At the r2SCAN+D3(BJ) level, Zr2SnTiTe8 (C2/m) (-1.5% biaxial strain in the (001) plane) shows a lattice parameter a of 13.70 Å, a cell parameter along the b axis of 7.915 Å, a cell length c of 8.284 Å, a theoretical density of 6.088 g/cm3, an average nearest-neighbor distance of 2.837 Å and a shortest bond length from Ti to its first coordination sphere of 2.784 Å.
According to r2SCAN+D3(BJ), W3TaS5Te3 (P3m1) (-2.25% biaxial strain in the (0001) plane) has a lattice parameter a of 3.264 Å, a cell length c of 26.14 Å, a theoretical density of 8.783 g/cm3, an average nearest-neighbor distance of 2.491 Å, a shortest bond length from Ta to its first coordination sphere of 2.449 Å and a maximum distance from Ta to its first-shell neighbors of 2.456 Å.
At the GGA-PBEsol level, Al2Co5Ti3 (P4/mmm) (+1.2% biaxial strain in the (001) plane) shows a lattice parameter a of 2.943 Å, a cell length c of 14.20 Å, a theoretical density of 6.647 g/cm3, an average nearest-neighbor distance of 2.511 Å, a shortest bond length from Ti to its first coordination sphere of 2.501 Å and a maximum distance from Ti to its first-shell neighbors of 2.977 Å.
According to r²SCAN, Zn2RhMgO6 (R3) (at 5 GPa) has a lattice parameter a of 5.093 Å, a cell length c of 13.39 Å, a theoretical density of 5.862 g/cm3, an average nearest-neighbor distance of 1.939 Å and an average Rh-site bond length (6 nearest neighbors) of 1.926 Å.
According to r²SCAN, NbPt3 (Pmmn) (+1% biaxial strain in the (100) plane) has a lattice parameter a of 4.551 Å, a cell parameter along the b axis of 5.628 Å, a cell length c of 4.948 Å, a theoretical density of 17.77 g/cm3, an average nearest-neighbor distance of 2.784 Å and a shortest bond length from Pt to its first coordination sphere of 2.764 Å. In the lab, NbPt3 (Pmmn) shows a = 4.564, b = 5.534 Å (cell quoted from ICSD 645212, on the paper's own axes).
At the r²SCAN level, Bi2Ca4SrO2 (Pmm2) shows a lattice parameter a of 4.797 Å, a cell parameter along the b axis of 4.925 Å, a cell length c of 9.613 Å, a theoretical density of 5.103 g/cm3 and an average nearest-neighbor distance of 2.586 Å.
According to GGA-PBEsol, NiCoFe2Mn (P4mm) (remark: doubtful) has a lattice parameter a of 2.462 Å, a cell length c of 17.53 Å, a theoretical density of 8.884 g/cm3 and an average nearest-neighbor distance of 2.455 Å.
At the GGA-PBEsol level, Ca6Eu (R-3) (-1.2% biaxial strain in the (0001) plane) shows a lattice parameter a of 15.94 Å, a cell length c of 3.725 Å, a theoretical density of 2.386 g/cm3, an average nearest-neighbor distance of 3.684 Å, a shortest bond length from Eu to its first coordination sphere of 3.684 Å and a maximum distance from Eu to its first-shell neighbors of 3.725 Å.
At the r²SCAN level, In3VTi4 (I4/mmm) shows a lattice parameter a of 4.582 Å, a cell length c of 13.63 Å, a theoretical density of 6.813 g/cm3, an average nearest-neighbor distance of 2.809 Å, a shortest bond length from Ti to its first coordination sphere of 2.790 Å and a maximum distance from Ti to its first-shell neighbors of 3.240 Å.
According to r²SCAN, Pb2Sn2GeSTe4 (Imm2) (-0.5% biaxial strain in the (001) plane) has a lattice parameter a of 4.409 Å, a cell parameter along the b axis of 21.97 Å, a cell length c of 6.477 Å, a theoretical density of 6.706 g/cm3, an average nearest-neighbor distance of 2.890 Å and a shortest bond length from Te to its first coordination sphere of 3.004 Å.
According to r²SCAN, CdHg4SeTe4 (Imm2) has a lattice parameter a of 4.593 Å, a cell parameter along the b axis of 22.94 Å, a cell length c of 6.476 Å, a theoretical density of 7.320 g/cm3 and an average nearest-neighbor distance of 2.772 Å.
At the HSE level, Mg2Zn4Se5Te (Cm) shows a lattice parameter a of 21.52 Å, a cell parameter along the b axis of 4.145 Å, a cell length c of 7.167 Å, a theoretical density of 4.584 g/cm3, an average nearest-neighbor distance of 2.506 Å and a cell angle beta (conventional cell) of 109.3 °.
According to r²SCAN, Al12Rh3Ir (Imm2) has a lattice parameter a of 4.257 Å, a cell parameter along the b axis of 15.48 Å, a cell length c of 7.373 Å, a theoretical density of 5.637 g/cm3, an average nearest-neighbor distance of 2.501 Å and a shortest bond length from Rh to its first coordination sphere of 2.444 Å.
At the GGA-PBEsol level, InAu2Mn (Pmmm) shows a lattice parameter a of 3.681 Å, a cell parameter along the b axis of 4.303 Å, a cell length c of 4.374 Å, a theoretical density of 13.51 g/cm3 and an average nearest-neighbor distance of 2.831 Å.
According to r²SCAN, Ti8CdCu3 (C2/m) (+2.4% uniaxial strain along [001]) has a lattice parameter a of 8.288 Å, a cell parameter along the b axis of 8.253 Å, a cell length c of 6.021 Å, a theoretical density of 5.901 g/cm3, an average nearest-neighbor distance of 2.751 Å and a shortest bond length from Ti to its first coordination sphere of 2.729 Å.
At the r²SCAN level, IrSn4 (P3121) shows a lattice parameter a of 6.852 Å, a cell length c of 8.612 Å, a theoretical density of 9.490 g/cm3 and an average nearest-neighbor distance of 2.764 Å. When it is measured, a = 6.791, c = 8.575 Å (single crystal, single-crystal X-ray diffraction).
According to r²SCAN, Ba2Mg4GaSn3 (P-4m2) (+1.5% uniaxial strain along [001]) has a lattice parameter a of 4.804 Å, a cell length c of 12.38 Å, a theoretical density of 4.638 g/cm3, an average nearest-neighbor distance of 3.054 Å, a shortest bond length from Ga to its first coordination sphere of 2.888 Å and a maximum distance from Ga to its first-shell neighbors of 2.888 Å.
At the HSE level, chalcopyrite InAgTe2 (at 3 GPa) shows a lattice parameter a of 6.390 Å, a cell length c of 12.56 Å, a theoretical density of 6.189 g/cm3, an average nearest-neighbor distance of 2.745 Å, a shortest bond length from Ag to its first coordination sphere of 2.739 Å and a maximum distance from Ag to its first-shell neighbors of 2.739 Å. In experiments on InAgTe2 (chalcopyrite, I-42d) at ambient pressure, a = 6.43, c = 12.64 Å (polycrystal, X-ray powder diffraction) and the density is 6.12 g/cm³ (X-ray).
According to r2SCAN+rVV10, HI (Fm-3m) (at 1.5 GPa) has a lattice parameter a of 5.230 Å, a theoretical density of 5.939 g/cm3, an average nearest-neighbor distance of 2.615 Å and an average I-site bond length (6 nearest neighbors) of 2.615 Å. Experiment gives HI (phase not stated) at ambient pressure a density of 3.58 g/cm³ (corrected to 0 K).
According to GGA-PBEsol, PdCoFe2 (Cmmm) has a lattice parameter a of 5.575 Å, a cell parameter along the b axis of 12.80 Å, a cell length c of 2.715 Å, a theoretical density of 9.500 g/cm3, an average nearest-neighbor distance of 2.428 Å and a shortest bond length from Pd to its first coordination sphere of 2.597 Å.
According to r2SCAN+rVV10, Sn3Ta2S6Se4 (P3m1) (at 1 GPa) has a lattice parameter a of 3.595 Å, a cell length c of 29.70 Å, a theoretical density of 6.128 g/cm3, an average nearest-neighbor distance of 2.562 Å, a shortest bond length from Sn to its first coordination sphere of 2.550 Å and a maximum distance from Sn to its first-shell neighbors of 2.649 Å.
According to r²SCAN, Mn5Co6Si (Immm) has a lattice parameter a of 3.990 Å, a cell parameter along the b axis of 5.659 Å, a cell length c of 11.99 Å, a theoretical density of 8.053 g/cm3 and an average nearest-neighbor distance of 2.433 Å.
According to HSE, Al3Ga3P4N2 (P3m1) (-3.6% biaxial strain in the (11-20) plane) has a lattice parameter a of 3.537 Å, a cell length c of 17.35 Å, a theoretical density of 3.788 g/cm3, an average nearest-neighbor distance of 2.100 Å, a shortest bond length from P to its first coordination sphere of 2.233 Å and a maximum distance from P to its first-shell neighbors of 2.294 Å.
According to r2SCAN+rVV10, SnC2O4 (C2/c) (-1.5% biaxial strain in the (001) plane) has a lattice parameter a of 10.10 Å, a cell parameter along the b axis of 5.311 Å, a cell length c of 8.083 Å, a theoretical density of 3.796 g/cm3, an average nearest-neighbor distance of 1.399 Å and a shortest bond length from Sn to its first coordination sphere of 2.249 Å. Experimentally, SnC2O4 (C2/c) has a = 10.33, b = 5.48, c = 8.2 Å (powder X-ray diffraction, on the paper's own axes).